As measured, Pt2Pr (Fd-3m) has a volume of 19.09 Å³/atom (diffraction). C15 Pt2Pr was studied in DFT (LDA), where its atomic volume equals 18.8 Å3/atom.

Within vdW-DF-cx, Sr2Si5N8 (Pmn2_1) is found to have a unit-cell parameter a of 5.716 Å, a unit-cell parameter b of 6.834 Å and a length of lattice vector c of 9.357 Å.

Experiment gives CsAuI3 (I4/mmm) a = 8.285, c = 12.085 Å (tetragonal distorted perovskite, single crystal, 298 K, single-crystal X-ray diffraction). Within DFT-r2SCAN, tetragonal CsAuI3 perovskite (I4/mmm) is found to have a unit-cell parameter a of 8.355 Å and a length of lattice vector c of 12.265 Å.

Measurements on NiO (Fm-3m) find a zone-centre LO phonon of 580 cm⁻¹ (298 K, green NiO, infrared). bunsenite (nickel oxide) was studied in PBE+D3 (remark: D3 may have made this false), where its maximum Gamma-point phonon wavenumber with the LO-TO correction equals 434 cm⁻¹ and its νLO(Γ) equals 434 cm⁻¹.

Experimentally, FeS2 (Pa-3) has a longitudinal speed of sound of 7.865 km/s (295 K, Voigt-Reuss-Hill average of measured elastic constants), a transverse speed of sound of 5.45 km/s (pyrite) and a Debye temperature of 645 K (pyrite, calorimetric). Within BLYP, pyrite iron disulfide is found to have a longitudinal sound speed of 7.65 km s⁻¹, a shear wave velocity of 4.89 km s⁻¹ and a Debye temperature TD of 658 K.

Measurements on Be3Al2Si6O18 (P6/mcc) find a = 9.208, c = 9.175 Å (beryl). beryl (Be3Al2Si6O18) was studied in DFT (LDA), where its unit-cell parameter a equals 9.157 Å and its length of lattice vector c equals 9.180 Å.

In the lab, TbO2 (Fm-3m) shows a formation enthalpy of -971.5 kJ/mol (298 K). fluorite-type terbium dioxide (4f electrons treated as valence) was studied in PBE+U, where its ΔEf equals -2.65 eV per atom.

Within DFT (LDA), Zn2MoO7Te (P2_1) is found to have a unit-cell parameter a of 5.092 Å, a unit-cell parameter b of 8.211 Å, a length of lattice vector c of 7.056 Å and a beta of 98.79 degrees.